r²SCAN predicts that a substitutional Cd impurity at the Mg site in PtLaMg (space group P4/nmm, no. 129) (1/8 substitution) has a cell parameter a of 4.238 angstrom, a lattice parameter c of 7.898 angstrom, an average of the 8 shortest interatomic distances from the doping site of 2.955 angstrom and a relative variation of the volume per atom of 0.269 %.
r²SCAN gives F substituting for O (3-fold site) in LiAlSi2O6 (space group C222) (1 in 18) a cell parameter a of 5.279 angstrom, a cell parameter along the b axis of 9.095 angstrom, a lattice parameter c of 5.460 angstrom, an average of the 3 shortest interatomic distances from the doping site of 1.962 angstrom and a relative variation of the volume per atom of 0.771 %.
r²SCAN gives Ga substituting for Al (next to 9 Al and 3 Mo) in MoAl5 (space group R-3c) (1 in 40) a cell parameter a of 4.908 angstrom, a lattice parameter c of 26.17 angstrom, an average of the 12 shortest interatomic distances from the doping site of 2.788 angstrom and a relative variation of the volume per atom of 0.025 %.
r²SCAN predicts that Zn substituting for Cu in CuSbF6 (space group P-31c) (1 in 6) has a cell parameter a of 5.153 angstrom, a lattice parameter c of 9.710 angstrom, an average of the 6 shortest interatomic distances from the doping site of 2.043 angstrom and a relative variation of the volume per atom of -0.589 %.
PBEsol gives a substitutional Fe impurity at the Co site (next to 6 Al, 2 Co and 4 Ta) in Al3Co3Ta2 (space group P-4m2, no. 115) (1/12 substitution) (remark: doubtful) a cell parameter a of 3.736 angstrom, a lattice parameter c of 7.739 angstrom, an average of the 12 shortest interatomic distances from the doping site of 2.688 angstrom and a relative variation of the volume per atom of 0.375 %.
HSE06 gives ZrAg2Cl6 (space group R-3, no. 148) a cell parameter a of 6.833 angstrom, a lattice parameter c of 17.87 angstrom, a mass density of 3.583 g/cm^3, an average nearest-neighbour interatomic distance of 2.505 angstrom and a smallest interatomic separation of 2.472 angstrom.
r²SCAN predicts that a substitutional Si impurity at the Pd site in PdTiGe (space group P31m, no. 157) (1/9 substitution) has a cell parameter a of 6.523 angstrom, a lattice parameter c of 3.791 angstrom, an average of the 4 shortest interatomic distances from the doping site of 2.566 angstrom and a relative variation of the volume per atom of -0.158 %.
r²SCAN+D3(BJ) predicts that Mo3ZrS5Te3 (space group P3m1, no. 156) has a cell parameter a of 3.347 angstrom and a lattice parameter c of 26.19 angstrom.
r²SCAN gives a substitutional Sc impurity at the Mg site in monoclinic WMgO4 (1/4 substitution) a cell parameter a of 4.718 angstrom, a cell parameter along the b axis of 5.670 angstrom, a lattice parameter c of 4.978 angstrom, an average of the 6 shortest interatomic distances from the doping site of 2.110 angstrom and a relative variation of the volume per atom of 1.516 %.
r²SCAN predicts that Zn4La (space group Cmcm, no. 63) has a cell parameter a of 6.300 angstrom, a cell parameter along the b axis of 10.22 angstrom, a lattice parameter c of 6.006 angstrom, a mass density of 6.877 g/cm^3, an average nearest-neighbour interatomic distance of 2.656 angstrom and a smallest interatomic separation of 2.487 angstrom. Experiment gives it a = 6.34, b = 10.312, c = 6.122 Å (296 K, diffraction, on the paper's own axes).
r²SCAN gives a substitutional Li impurity at the Ge site in pyrite-type GeN2 (1/8 substitution) a cell parameter a of 4.707 angstrom, an average of the 6 shortest interatomic distances from the doping site of 2.106 angstrom and a relative variation of the volume per atom of 1.542 %.
r²SCAN predicts that a substitutional Co impurity at the Ni site in NiIrV6 (space group Pm-3, no. 200) (1/4 substitution) has a cell parameter a of 4.699 angstrom, an average of the 12 shortest interatomic distances from the doping site of 2.607 angstrom and a relative variation of the volume per atom of -0.116 %.
r²SCAN gives a substitutional Mn impurity at the Rh site in AlCuRhSc (space group F-43m, no. 216) (1/8 substitution) a cell parameter a of 6.210 angstrom, an average of the 8 shortest interatomic distances from the doping site of 2.733 angstrom and a relative variation of the volume per atom of 0.707 %.
r²SCAN predicts that InBNP (space group Cm, no. 8) has a cell parameter a of 12.91 angstrom, a cell parameter along the b axis of 3.034 angstrom, a lattice parameter c of 7.110 angstrom, a mass density of 4.471 g/cm^3, an average nearest-neighbour interatomic distance of 1.793 angstrom and a cell angle beta (conventional cell) of 114.5 °.
r²SCAN gives a substitutional F impurity at the Cl site in RuRbCl6 (space group R-3m, no. 166) (1/24 substitution) a cell parameter a of 9.564 angstrom, a lattice parameter c of 8.413 angstrom, a mean nearest-neighbor distance d_NN of the dopant site of 1.913 angstrom and a relative variation of the volume per atom of -0.651 %.
r²SCAN+rVV10 gives Bi3SbGa2Te9 (space group Cm) a cell parameter a of 22.09 angstrom, a cell parameter along the b axis of 4.260 angstrom, a lattice parameter c of 11.64 angstrom, a mass density of 6.744 g/cm^3, an average nearest-neighbour interatomic distance of 2.862 angstrom and a cell angle beta (conventional cell) of 113.7 °.
r²SCAN gives Nb2Al (space group I4/mcm) a cell parameter a of 6.336 angstrom and a lattice parameter c of 5.196 angstrom.
r²SCAN predicts that La6GeBi2Te3 (space group C2/m, no. 12) has a cell parameter a of 20.11 angstrom, a cell parameter along the b axis of 4.601 angstrom and a lattice parameter c of 9.268 angstrom.
r²SCAN gives Pd2YSb (space group P63/mmc, no. 194) a cell parameter a of 4.530 angstrom and a lattice parameter c of 9.096 angstrom.
PBEsol gives Al4PtCo2Ru (space group R-3m, no. 166) a cell parameter a of 4.133 angstrom, a lattice parameter c of 20.28 angstrom, a mass density of 8.669 g/cm^3, an average nearest-neighbour interatomic distance of 2.502 angstrom and a smallest interatomic separation of 2.478 angstrom.
r²SCAN gives a substitutional Ge impurity at the P site in Al3GaPAs3 (space group P3m1, no. 156) (1/4 substitution) a cell parameter a of 3.974 angstrom, a lattice parameter c of 13.15 angstrom, an average of the 4 shortest interatomic distances from the doping site of 2.453 angstrom and a relative variation of the volume per atom of 0.994 %.
r²SCAN predicts that a substitutional Ca impurity at the Ti site (site 5 of 6) in Magnéli phase Ti5O9 (1/10 substitution) has a cell parameter a of 5.638 angstrom, a cell parameter along the b axis of 7.113 angstrom, a lattice parameter c of 8.610 angstrom, an average of the 6 shortest interatomic distances from the doping site of 2.248 angstrom and a relative variation of the volume per atom of 3.526 %.
r²SCAN gives a substitutional Sr impurity at the Ca site in InNi4Ca2Sb3 (space group C222, no. 21) (1/6 substitution) a cell parameter a of 6.173 angstrom, a cell parameter along the b axis of 6.179 angstrom, a lattice parameter c of 10.29 angstrom, an average of the 16 shortest interatomic distances from the doping site of 3.372 angstrom and a relative variation of the volume per atom of 0.875 %.
HSE06 predicts that Al6P5Sb (space group C2, no. 5) has a cell parameter a of 12.48 angstrom, a cell parameter along the b axis of 5.582 angstrom, a lattice parameter c of 7.907 angstrom, a mass density of 2.786 g/cm^3, an average nearest-neighbour interatomic distance of 2.392 angstrom and a cell angle beta (conventional cell) of 108.4 °.